Simulation summary

At the r2SCAN meta-GGA level, Ni3CoGe2 (space group P4mm) ((001) plane strained biaxially by +1.6%) shows a DOS within ~0.2 eV of EF of 0.677 states/eV per atom, a total energy per atom referenced to zero strain of 4.570 meV per atom and a half-trace of the in-plane stress tensor (compression negative) of 3.806 GPa.
At the MACE-MPA-0+D3(BJ) (machine-learned potential) level, Ti2ZrGeO8 (space group Cm) shows an E_f of -2.91 eV per atom.
According to GGA-PBEsol, CuLaOS (space group P4/nmm) (in the LaCuOSe lattice) has an average electron effective mass of 0.66 m₀.
According to r2SCAN meta-GGA, Hg4STe3 (space group P3m1) (remark: without LO-TO splitting) has a highest Γ-point phonon frequency of 237 cm-1.
At the HSE06 hybrid DFT level, Al2Cu2AgNi3 (space group Pmmm) shows a bulk modulus B of 153 GPa.
At the GGA-PBEsol level, Sn2Pb2SeS3 (space group I4/mmm) shows an atomic volume of 25.4 Å³/atom.
According to HSE06 hybrid DFT, RuNiIr6Rh4 (space group P-1) (remark: doubtful: it includes the strain energy of another functional's geometry) has an E_f of 0.03 eV per atom.
At the DFT-LDA level, BeSe (space group P-3m1) shows an atomic volume of 17.5 Å³/atom.
At the DSH level, C7H6Cl4N2O2 (space group Cc) (P = 4 GPa) shows a calculated bandgap energy of 5.23 eV.
At the HSE06 hybrid DFT level, In2Sc3BN6 (space group Pm) (remark: doubtful) shows a hole effective mass (harmonic mean over directions) of 0.721 m₀.
According to r2SCAN meta-GGA, MgFeIr2 (space group Fm-3m) has a magnetic moment of 1.05 μ_B/atom.
According to vdW-DF3-opt1, CsCN (space group Pmmn) has a θD from elastic constants of 111.0 K.
According to r2SCAN meta-GGA, InPdCl6 (space group P-1) has an atomic volume of 23.2 Å³/atom.
According to WC, HoTlSe2 (space group R-3m) has a magnetic moment of 0.97 μ_B/atom.
At the r2SCAN meta-GGA level, Ga3In3Sb2As4 (space group P3m1) shows a Voigt–Reuss–Hill shear modulus of 30.14 GPa, a VRH Young's modulus of 76.42 GPa, an elastic constant C11 of 94.95 GPa, an elastic constant C12 of 34.80 GPa, an elastic constant C13 of 27.53 GPa and an elastic constant C33 of 125.7 GPa.
At the GGA-PBEsol level, Ti3HfSi2C6 (space group P3m1) (+2.4% axial strain in the [11-20] direction) (remark: doubtful) shows an average electron effective mass of 0.66 m₀.
According to TPSS, NiPtZr2Si4 (space group Pm) ((100) plane strained biaxially by +3%) has a DOS within ~0.2 eV of EF of 0.536 states/eV per atom.
At the MACE-MPA-0 (machine-learned potential) level, AlNiCo (space group I4mm) shows an atomic volume of 11.6 Å³/atom.
According to EAM (force field), Ag5Pd4 (space group Immm) ((100) plane strained biaxially by -1.5%) has a total energy per atom referenced to zero strain of 4.503 meV per atom and a half-trace of the in-plane stress tensor (compression negative) of -3.069 GPa.
According to HSE06 hybrid DFT, M'-YTaO4 (space group P2/c) has a calculated lowest direct bandgap of 6.168 eV. Measurements on YTaO4 (C2/c) find a band gap of 5.0 eV (transmittance).
According to rMS-RPBEl, Al3Co (space group P6_3/mmc) (ε = +2.25% along [0001], all other strain components zero) has a DOS within ~0.2 eV of EF of 0.226 states/eV per atom, a total energy per atom referenced to zero strain of 5.875 meV per atom and a tension-positive uniaxial stress of 5.887 GPa.
According to HSE06+D3(BJ), C14H8AuP6O2 (space group P-1) (P = 3 GPa) has a DOS within ~0.4 eV of EF of 0.069 states/eV per atom.
According to r2SCAN meta-GGA, Ni3PdB2 (space group Fmm2) has a calculated bandgap energy of 0.00 eV.
According to r2SCAN meta-GGA, PtRh5Fe2 (space group I4/mmm) ((001) plane strained biaxially by +3%, remaining dimensions unchanged) has a DOS within ~0.2 eV of EF of 0.820 states/eV per atom, a spin polarization around the Fermi energy of -8.99 %, a largest on-site spin moment of 3.424 μ_B, a total energy per atom referenced to zero strain of 37.01 meV per atom and a half-trace of the in-plane stress tensor (compression negative) of 13.59 GPa.
At the PET-MAD-S 1.6 (machine-learned potential) level, In3Al2As5 (space group R-3m) (remark: without LO-TO splitting) shows a highest Γ-point phonon frequency of 237 cm-1.
At the r2SCAN meta-GGA level, Ag3Ti3Hf3Hg2Mg (space group Cmm2) (+1% axial strain in the [010] direction) shows a longest Mg bond length in the first coordination shell of 3.115 Å and a mean transverse normal strain of -0.381 %.
At the PET-OMat-S (machine-learned potential) level, Tl2GeClBr5 (space group I4mm) (remark: without LO-TO splitting) shows a highest Γ-point phonon frequency of 272 cm-1.
At the PET-MAD-S 1.6+D3(BJ) (machine-learned potential) level, ZrSPo (space group Pnma) shows an E_f of -1.28 eV per atom.
According to DFT-LDA, Pb8SSe7 (space group P-6m2) (remark: doubtful: it includes the strain energy of another functional's geometry) has an E_f of -0.39 eV per atom.
According to DFT-LDA, AlGaAu2Y (space group P4/nmm) has a DOS within ~0.2 eV of EF of 0.490 states/eV per atom.
According to r2SCAN meta-GGA, Al2NP (space group Pmn2_1) (remark: doubtful) has an average electron effective mass of 0.29 m₀.
According to r2SCAN meta-GGA, Bi2CoBa (space group Cmcm) (FM spin arrangement) has an E_f of -0.39 eV per atom.